formula, symmetry, system, method, remark, result, experiment
Cr5AlSi4, No. 123, -, OFR2, -, magnetic moment 1.0 μB per atom, -
Ba3As2Sb, No. 189, "(10-10) biaxial strain, ε = -2.4%", HSE06, -, calculated band gap 0.8 eV, -
CuC2N3, No. 63, -, HSE06+D3, -, calculated band gap 3.9 eV, -
Ni7AuIn4, No. 187, -, vdW-DF3-opt1, -, density of states within about 0.4 eV of the Fermi level 0.723 states/eV per atom, -
Mn6Te5S, No. 146, +0.8% [11-20] uniaxial strain, LDA, -, magnetic moment 0.0 μB per atom, -
TiPt2S2Se4, No. 164, -, LAK, -, calculated band gap 0.0 eV, -
Nb2Ru5Al, Pmmm, -, PBEsol, -, volume 14 Å³ per atom, -
TiW2NbCo8, No. 156, -, MACE-MPA-0 (machine-learned potential), -, elastic constant C44 66.39 GPa; Poisson's ratio (Hill average) 0.332; longitudinal speed of sound in a polycrystal 5.383 km/s; transverse speed of sound in a polycrystal 2.699 km/s; elastic Debye temperature 389.4 K, -
NaBrF2, No. 166, -, SOGGA, without LO-TO splitting, highest zone-center phonon 470 cm⁻¹, -
Y2Pd3ZnSi4, No. 115, "(001) biaxial strain, ε = +1%", HSE06, -, calculated band gap 0.0 eV, -
Sn3As4, No. 215, P = 1 GPa, r²SCAN, -, electron effective mass 0.18 electron masses, -
V2Co3Cu, No. 38, -, PET-OMat-S (machine-learned potential), -, volume 12 Å³ per atom, -
K2MnS2, No. 72, +1.5% [100] uniaxial strain, r²SCAN, -, "hole mass (harmonic mean over directions) 1.140 m_e; largest spin moment on one atom 4.344 μB; energy relative to the unstrained cell 0.384 meV/atom; uniaxial stress, positive in tension 0.332 GPa", "unstrained K2MnS2 (orthorhombic K2MnS2 type, Ibam): ordered moment = 2.279 μB (single crystal, for Mn, 4 K, single-crystal neutron diffraction)"
InF, -, two-dimensional (2D) nanosheet, HSEsol, -, ionization energy 5.2 eV, -
Ti2GaAl3, No. 166, -, HSE06, -, lowest optical phonon at the zone centre (negative if imaginary) 78.72 cm⁻¹, -
Co2B3, No. 194, -, HSE06, -, volume 8 Å³ per atom, -
CdHfN2, I41/amd, -, PET-OMat-S (machine-learned potential), -, elastic constant C44 92.54 GPa; Poisson's ratio (Hill average) 0.291; longitudinal speed of sound in a polycrystal 5.238 km/s; transverse speed of sound in a polycrystal 2.845 km/s; elastic Debye temperature 402.7 K, -
Ga2B6N5P3, P3m1, -, MACE-MPA-0 (machine-learned potential), -, formation energy -0.3 eV per atom, -
Fe3Co3Ni, No. 107, -, SevenNet-l3i5 (machine-learned potential), doubtful: it relaxed to a cell whose proportions differ from the given one's by over 8%; without LO-TO splitting, highest zone-center phonon 394 cm⁻¹, -
Cs3RhH6, No. 225, -, GAM, -, formation energy -0.2 eV per atom, -
Mg2AgGaTe3Se, No. 8, -, r²SCAN, -, formation energy -0.8 eV per atom, -
C26H16O2, No. 14, "(010) biaxial strain, ε = +2%", rVV10, -, "hole mass (harmonic mean over directions) 1.939 m_e; energy relative to the unstrained cell 0.360 meV/atom; mean in-plane stress, positive in tension 0.344 GPa", -
Mo2TiSe6, No. 12, -, TASK, -, density of states within about 0.2 eV of the Fermi level 0.220 states/eV per atom, -
B2 FeSi, -, "(111) biaxial strain, ε = +1.5%", PBEsol, "doubtful: the k-mesh, or the interpolation on it, may be too coarse", density of states within about 0.2 eV of the Fermi level 0.324 states/eV per atom; mean Fermi velocity 1.570 10⁵ m/s, -